[GGA-PBEsol] tetragonal copper mercury tin sulfide Cu2HgSnS4 in I-42m, tetragonal, -0.75% biaxial strain parallel to (001): computed band gap = 0.0 eV [observed: unstrained Cu2HgSnS4 (I-42m): band gap 0.83 eV (powder, UV/Vis/NIR diffuse reflectance)]
[WC] Cs2K3NaH4F2 in C2: computed band gap = 3.1 eV
[optB88-vdW] tetragonal Ca-Zn-Ag compound CaZn2Ag2 in I4/mmm, tetragonal: computed band gap = 0.0 eV
[HSE] tetragonal Sc-Cu-Ag compound ScCuAg in I4mm, tetragonal: computed band gap = 0.0 eV
[BEEF-vdW] hexagonal Zr-Au-Al compound ZrAuAl in P63/mmc, hexagonal, +3% uniaxial strain parallel to [11-20]: computed band gap = 0.0 eV
[DD-RSH-CAM] tetragonal Cd2SbI in I-42d, tetragonal: computed band gap = 1.6 eV
[DD-r²SCANH] tetragonal In2SeI4 in I4/mmm, tetragonal: computed band gap = 1.9 eV
[DSH] rhombohedral calcium bismuth oxide CaBiO3 in R3, rhombohedral: computed band gap = 4.0 eV
[r²SCAN] orthorhombic Hf2CN in Pmmn, orthorhombic: computed band gap = 0.0 eV
[LDA] tetragonal Rh-Co compound Rh5Co in P4/mmm, tetragonal: computed band gap = 0.0 eV
[B1WC] InPS2Se2 in P1: computed band gap = 3.0 eV
[GFN1-xTB (tight binding)] orthorhombic ordered Ge0.3Si0.7 in Imm2, orthorhombic: computed band gap = 0.4 eV [observed: Ge0.3Si0.7 (alloy, amorphous): optical gap 1.5 eV (film, hydrogenated amorphous alloy)]
[TASK] tetragonal lead(II) titanate in P4mm, tetragonal, +2% biaxial strain parallel to (100): computed band gap = 2.7 eV
[HSE] monoclinic La2In2TeSe3 in Pm, monoclinic: computed band gap = 0.2 eV
[evGW@r²SCAN] orthorhombic ordered Sn0.5Ge0.5O2 in Cmmm, orthorhombic: computed band gap = 3.7 eV
[HSE] tetragonal YRu2GeSi in I4mm, tetragonal, +2% biaxial strain parallel to (001): computed band gap = 0.0 eV
[LDA] rhombohedral lutetium indium selenide Lu2InSe in R-3m, rhombohedral: computed band gap = 0.0 eV
[GW (G0W0 from PBE)] CsHO in Cmc21: computed band gap = 5.9 eV
[HSE] hexagonal pentacopper silicide in P-62m, hexagonal, -1% uniaxial strain parallel to [11-20]: computed band gap = 0.0 eV
[HSE] orthorhombic GaAl2PAs2 in Imm2, orthorhombic: computed band gap = 2.1 eV
[LAK] orthorhombic ordered Cd0.25Zn0.75S in Amm2, orthorhombic, -0.8% biaxial strain parallel to (001): computed band gap = 2.6 eV [observed: Cd0.25Zn0.75S (alloy, P63mc): band gap 3.2 eV (film, optical absorption)]
[optB88-vdW] VAu in Pmma: computed band gap = 0.0 eV
[HSEsol] orthorhombic Mg-Ir compound MgIr3 in Imm2, orthorhombic, -0.75% biaxial strain parallel to (001): computed band gap = 0.0 eV
[DD-r²SCANH] zinc-blende beryllium monosulfide in F-43m, cubic, -1.5% biaxial strain parallel to (001): computed band gap = 4.5 eV [observed: unstrained BeS (F-43m): band gap 5.5 eV]
[GW (G0W0 from HSE06)] B3N2P in Imm2, +1.2% biaxial strain in the (100) plane: computed band gap = 1.8 eV
[HISS] rhombohedral cadmium carbodiimide in R-3m, rhombohedral, -0.75% uniaxial strain parallel to [11-20]: computed band gap = 4.2 eV
[HSE] monoclinic beryllium zinc cadmium sulfide Be2ZnCdS4 in Pc, monoclinic: computed band gap = 4.1 eV
[r²SCAN0] tetragonal Cs2Na2SeTe in P4mm, tetragonal: computed band gap = 3.8 eV
[HSE] cubic magnesium dioxide: computed band gap = 6.3 eV [observed: MgO2 (Pa-3): optical gap 4.41 eV (nanostructure, UV-Vis absorption)]
[r²SCAN+D3(BJ)] 3R-MoSe2 in R3m, +1.5% uniaxial strain along [11-20], other dimensions held: computed band gap = 1.0 eV [observed: MoSe2 (3-layer polytype, R3m): optical gap 1.4 eV (nanostructure, 2 layers, 4 K, photoluminescence)]
[HSE] orthorhombic Cu2GeS2Te in Imm2, orthorhombic, -1% uniaxial strain parallel to [010]: computed band gap = 1.1 eV
[LDA] Ta4NiCo in I422: computed band gap = 0.0 eV